First-principles data

Sr2NiRh [R3m] by r2SCAN meta-GGA => modulus of rigidity (G) 11 GPa, Young's modulus 29 GPa
ScAlO3 perovskite [Pnma] by r2SCAN meta-GGA => r2SCAN full-QHA average linear CTE at 300 K 7.4 10⁻⁶/K, proportion of the positive part of the thermal expansion coefficient α at 300 K cancelled by phonons with Grüneisen parameter γ < 0, from the r2SCAN functional 0.00 %; vs expt.: linear thermal expansion coefficient 9 10⁻⁶/K (283 to 1373 K, high-temperature X-ray powder diffraction)
CaBeAsF [P4/nmm] by the Wannier-Mott model (on r2SCAN's masses and permittivity) (remark: by the Wannier-Mott model) => binding energy E$_{b}$ of the lowest singlet exciton (G₀W₀ bands) 0.078 eV
ZrTi$_{3}$C$_{2}$ [R$\bar{3}$m, #166] by r2SCAN meta-GGA => formation energy -0.72 eV atom⁻¹